DFT results

Crystal, Symmetry, System, lab value, Functional, Remark, Result
Si₅Sn, R32, -, -, PW91, -, "near-Fermi-level density of states (DOS, window half-width ≈ 0.2 eV) 0.400 states/eV per atom"
LiCaGaAs₂, P3m1, (0001)-plane biaxial strain: -1.2%, -, r2SCAN0, -, calculated band gap 1.3 eV
Hg2NF, R3m, -, -, PET-MAD-S 1.6 (machine-learned potential), -, lowest optical phonon frequency at Γ (imaginary shown as negative) 20.21 cm-1
Na₂MgSn, P6₃/mmc, (0001)-plane biaxial strain: +3%, -, PET-OMat-S (machine-learned potential), without LO-TO splitting, maximum zone-center phonon frequency (no LO-TO splitting) 200 cm-1
corundum-type Cr₂O₃, -, pressure: 2.5 GPa, "Cr2O3 (corundum, R-3c) at ambient pressure: ordered moment = 2.76 μB (for Cr)", rev-vdW-DF2, -, largest on-site spin moment 2.613 μ_B
WMoO₄, -, isolated sheet, -, PBE, -, average electron effective mass 0.42 m₀
Sn2SiGeO8, Pmmm, -0.5% biaxial strain in the (001) plane, -, PBEsol, -, volume per atom 10 Å^3/atom
Mg₄TiSiO₈, F4̄3m, -, -, r²SCAN, -, hole effective mass (harmonic mean over directions) 2.305 m₀; shear modulus (VRH average) 100.0 GPa; Young's modulus (Voigt–Reuss–Hill average) 252.1 GPa; elastic stiffness coefficient c11 290.9 GPa; elastic stiffness coefficient c12 117.5 GPa
Ta₂Nb₃N₅, Cm, (001)-plane biaxial strain: +1%, -, PET-MAD-S 1.6 (machine-learned potential), -, volume per atom 11 Å^3/atom
Pb₅Se₄Te, C2/m, pressure: 0.5 GPa, -, HSE06, -, calculated min. direct gap 0.898 eV
SnSi₅C₄Ge₂, P3m1, -, -, PBE+D3(BJ), -, "near-Fermi-level density of states (DOS, window half-width ≈ 0.4 eV) 0.156 states/eV per atom"
α-LiAlO₂, -, -1% uniaxial strain parallel to [0001], "unstrained LiAlO2 (α, R-3m): a = 2.8, c = 14.216 Å, density = 3.41 g/cm³", PBE, -, a 2.827 Å; lattice parameter c 14.19 Å; density ρ 3.343 g/cm3; nearest-neighbor distance averaged over all atoms 1.973 Å; shortest Al–neighbor distance in the first coordination shell 1.927 Å; distance from Al to its farthest first-shell neighbor 1.927 Å
MnGeS₂, C2/m, (001)-plane biaxial strain: -1%, -, HSE06, -, magnetic moment 0.0 μB/atom
GaAl7P8, Pm, +1% uniaxial strain along [010], -, r²SCAN, -, "lowest optical phonon frequency at Γ (imaginary shown as negative) 100.8 cm-1; ε∞ (isotropic average) 7.620; n_avg (long-wavelength limit, mean over directions) 2.760"
V4AlTe8, F-43m, on the lattice of Nb4AlTe8, -, PBE, -, calculated band gap 0.0 eV
Hf₂TiVO₈, Pm, "+2.25% (010) biaxial strain, out-of-plane dimension fixed", -, PBEsol, doubtful, strain-induced change in total energy 14.26 meV atom⁻¹
rock-salt GeSe, Fm-3m, -, GeSe (Pnma): volume = 22.57 Å³/atom (diffraction), MS2, -, volume per atom 22 Å^3/atom
TiPtSiGe, Pmc2₁, -, -, r²SCAN, -, a 3.377 Å; lattice parameter b 6.476 Å; lattice parameter c 5.890 Å; density ρ 8.860 g/cm3; nearest-neighbor distance averaged over all atoms 2.501 Å; shortest Pt–neighbor distance in the first coordination shell 2.423 Å
Al₄N₃As, Pmm2, cell parameters taken from Ga₄N₃As, -, PBEsol, "doubtful: the k-mesh, or the interpolation on it, may be too coarse", "near-Fermi-level density of states (DOS, window half-width ≈ 0.2 eV) 0.104 states/eV per atom"
CuAu-ordered Ga₂PAs, -, -, "Ga2PAs (alloy, F-43m): band gap = 2.0 eV (300 K)", GW (G0W0 from PBE), -, calculated band gap 1.7 eV
WMo₂, Fmmm, cell parameters taken from NbMo₂, -, PET-MAD-S 1.6 (machine-learned potential), -, bulk modulus 200 GPa
CdSnO₃, Cm, -, "CdSnO3 (perovskite type, Pnma): density = 7.615 g/cm³ (X-ray cell volume)", r²SCAN, -, a 14.12 Å; lattice parameter b 3.205 Å; lattice parameter c 5.552 Å; density ρ 7.380 g/cm3; nearest-neighbor distance averaged over all atoms 2.089 Å; conventional-cell β 91.36 deg
In2SeS, P-6m2, -, -, LDA, doubtful: the gap is so narrow that the bands may be inverted, average electron effective mass 0.06 m₀
TiSi₂C₃, P3m1, pressure: 10 GPa, -, PBEsol, -, volume strain εV -5.006 %